Calculated properties

With DFT-r2SCAN, we obtain for AgFeS2 (I-42d) a mean atomic volume of 20.8 Å3/atom. In experiments on it, the volume is 20.62 Å³/atom (diffraction).